Calculated properties

crystal & space group & case & measured & functional & remark & result \\
\hline
WTi2IrO8 & Cmm2 & +1.5% uniaxial strain along [001] & - & WC & - & calculated band gap 0.0 eV \\
SnRh$_{2}$U$_{2}$ & P4/mbm & - & band gap = 0 eV (metallic, no gap) & PBEsol & - & calculated band gap 0.0 eV \\
NbNi2Zn3 & P4/mmm & - & - & r2SCAN+rVV10 & - & calculated band gap 0.0 eV \\
Ta & Im-3m & +2.25% shear strain between [001] and [110] & - & EAM (force field) & - & energy relative to the unstrained structure 2.489 meV/atom; shear stress σ$_{s}$ 1.982 GPa \\
CdH$_{12}$TeO$_{9}$ & R3 & 3 GPa & - & PBEsol & doubtful & hole effective mass (harmonic mean over directions) 4.874 m_e \\
HgSnAs2 & Pmm2 & - & - & r2SCAN & - & calculated band gap 0.0 eV \\
LaScOSe2 & P4/nmm & - & - & MACE-MPA-0 (machine-learned potential) & - & lowest optical-branch frequency at the BZ center (negative for an imaginary mode) 36.95 cm⁻¹ \\
In2S3 & R-3c & +5.4% shear strain between [11-20] and [1-100] & - & LDA & doubtful: the gap is so narrow that the bands may be inverted & hole effective mass (harmonic mean over directions) 0.613 m_e \\
Al$_{8}$Ti & I4/mmm & - & - & EAM (force field) & - & volume per atom 17 A^3/atom \\
CoVGe$_{2}$ & P4/nmm & - & - & HISS & - & density of states N(E) averaged over approximately E$_{F}$ ± 0.2 eV 0.249 states/eV per atom \\
Hf3Mn2Ag & P4/mmm & - & - & OFR2 & - & density of states N(E) averaged over approximately E$_{F}$ ± 0.2 eV 0.711 states/eV per atom \\
PbCd$_{2}$S$_{3}$ & I4/mmm & - & - & PBEsol & - & ΔH$_{f}$ -0.5 eV/atom \\
W$_{6}$MoTa & Cmmm & - & - & HSE06 & - & volume per atom 16 A^3/atom \\
Ag$_{3}$Au$_{2}$Y$_{3}$ & P-62m & +3% [11-20] uniaxial strain & - & LDA & - & density of states N(E) averaged over approximately E$_{F}$ ± 0.2 eV 0.599 states/eV per atom \\
GaIn$_{5}$N$_{2}$As$_{4}$ & Cm & - & - & GAM & - & ΔH$_{f}$ 0.2 eV/atom \\
AlPd$_{2}$Ni$_{3}$ & C2/m & cell parameters taken from Ni$_{3}$Cu$_{2}$Al & - & HSE06 & - & calculated band gap 0.0 eV \\
InPd$_{2}$Sr & Pmma & +2% (001) biaxial strain & - & PBEsol & - & volume per atom 23 A^3/atom \\
InZnBa & P-6m2 & - & - & r2SCAN & - & ρ$_{calc}$ 5.630 g/cm^3; average nearest-neighbour interatomic distance 3.115 Å; lattice parameter along the a axis 4.966 Å; c 4.385 Å; shortest In nearest-neighbor distance 2.867 Å \\
Cs2NiF5 & P4/mmm & - & - & r2SCAN+rVV10 & - & calculated band gap 1.5 eV \\
Cu$_{4}$RuTa & F-43m & - & - & SevenNet-l3i5 (machine-learned potential) & - & modulus of rigidity (Hill average) 43.20 GPa; isotropic Young's modulus in the Voigt–Reuss–Hill (VRH) scheme 122.6 GPa; elastic stiffness coefficient c$_{11}$ 346.0 GPa; elastic stiffness coefficient c$_{12}$ 207.7 GPa; elastic stiffness coefficient c$_{44}$ 31.23 GPa; Poisson's ratio (Voigt–Reuss–Hill average) 0.419 \\
Pt$_{2}$TiS$_{2}$Se$_{4}$ & Cm & cell parameters taken from ZrPt$_{2}$S$_{2}$Se$_{4}$ & - & r2SCAN+D3(BJ) & doubtful & hole effective mass (harmonic mean over directions) 0.849 m_e \\
Li3POSe3 & Cm & - & - & r2SCAN & - & average Li-site bond length (first coordination sphere) 2.524 Å \\
Rh2Co & C2/m & -0.75% uniaxial strain along [010] & - & PBEsol & - & d$_{max}$ from Rh to its first coordination shell 2.692 Å; strain averaged over the two transverse directions 0.211 % \\
RuFeN$_{4}$ & P2$_{1}$2$_{1}$2 & - & - & HSEsol & - & volume per atom 8 A^3/atom \\